formula  symmetry  system  method  mean atomic volume [Å³/atom]  experiment
Sr2InTaO6  C2/m, no. 12  +3% isotropic strain within the (100) plane  PET-OMat-S+D3(BJ) (machine-learned potential)  14.1  unstrained Sr2InTaO6 (C2/m): volume 13.61 Å³/atom (diffraction)